Calculated properties

At the DFT (r2SCAN) level, Ca2CoZnN (P4/mmm) shows a formation energy from the elements of -0.47 eV/atom. According to DFT (r2SCAN), MnCo2Zn2 (R-3m) has a formation energy from the elements of -0.07 eV/atom. At the r²SCAN+rVV10 level, CaIn2Bi2 (P6_3/mmc) shows a formation energy from the elements of -0.42 eV/atom. At the r²SCAN+rVV10 level, C12H8O3S (P-1) shows a formation energy from the elements of -0.16 eV/atom. According to r²SCAN+rVV10, titanium(IV) fluoride (C2/c) has a formation energy from the elements of -3.63 eV/atom. In experiments on TiF4 (Pnma), the formation enthalpy is -1649.3 kJ/mol (298.15 K). According to r²SCAN+U, NaCe3Br8 (R-3m) has a formation energy from the elements of -2.02 eV/atom. According to r²SCAN+U, Mg9Fe3Al8Si12O48 (P1) has a formation energy from the elements of -3.08 eV/atom. According to DFT (r2SCAN), Sc2Mn2Zn15 (R-3m) has a formation energy from the elements of -0.19 eV/atom. According to r²SCAN+U, V2OF5 (P1) has a formation energy from the elements of -3.04 eV/atom. According to DFT (r2SCAN), HfZr2Pt4Sb4 (I-42m) has a formation energy from the elements of -1.00 eV/atom. At the r²SCAN+rVV10 level, Fr2Na3Cl5 (Immm) shows a formation energy from the elements of -2.13 eV/atom. According to DFT (r2SCAN), PtAuAl2 (P4mm) has a formation energy from the elements of -0.71 eV/atom. At the r²SCAN+rVV10 level, FrK2Ag3P2 (R-3m) shows a formation energy from the elements of -0.40 eV/atom. According to DFT (r2SCAN), Ti5Ir6In (Cmmm) has a formation energy from the elements of -0.84 eV/atom. At the r²SCAN+rVV10 level, K4LaNp3Te8 (R-3m) shows a formation energy from the elements of -1.51 eV/atom. According to r²SCAN+U+rVV10, CrHP2O7·7H2O (P-1) has a formation energy from the elements of -1.50 eV/atom. At the r²SCAN+rVV10 level, NaBaSbSe3 (P2_1/c) shows a formation energy from the elements of -1.30 eV/atom. At the DFT (r2SCAN) level, Ca5Ag4Ga (P4/mmm) shows a formation energy from the elements of -0.32 eV/atom. According to DFT (r2SCAN), Ta5Ga3 (I4/mcm) has a formation energy from the elements of -0.33 eV/atom. In the lab, it shows a formation enthalpy of -226.4 kJ/mol (powder, direct synthesis calorimetry at 1373 K). According to DFT (r2SCAN), RbNa2Pu2O7 (Cmcm) has a formation energy from the elements of -2.53 eV/atom. According to DFT (r2SCAN), ScRhZnGa (F-43m) has a formation energy from the elements of -0.68 eV/atom. According to DFT (r2SCAN), Na4AuPu3S8 (C2/m) has a formation energy from the elements of -1.56 eV/atom. According to r²SCAN+rVV10, Cs2RbGaBr4 (Imma) has a formation energy from the elements of -1.60 eV/atom. According to DFT (r2SCAN), Y3Pd3Zn (Cmcm) has a formation energy from the elements of -0.81 eV/atom. According to DFT (r2SCAN), K2MoI4O14 (C2/c) has a formation energy from the elements of -0.98 eV/atom. According to DFT (r2SCAN), UOs4B4 (I4_1/acd) has a formation energy from the elements of -0.33 eV/atom. At the DFT (r2SCAN) level, Ba4Hg3Tl (I4/mmm) shows a formation energy from the elements of -0.58 eV/atom. According to r²SCAN+U, Ba3Fe2RhO9 (P6_3mc) has a formation energy from the elements of -2.14 eV/atom. According to r²SCAN+rVV10, chromium tritelluride (P-1) has a formation energy from the elements of -0.16 eV/atom. At the r²SCAN+rVV10 level, BaAuS6 (P-1) shows a formation energy from the elements of -0.58 eV/atom. At the DFT (r2SCAN) level, K2MgBeAs2 (Ibam) shows a formation energy from the elements of -0.63 eV/atom. At the r²SCAN+U level, ZnNi2WO6 (R3) shows a formation energy from the elements of -1.70 eV/atom.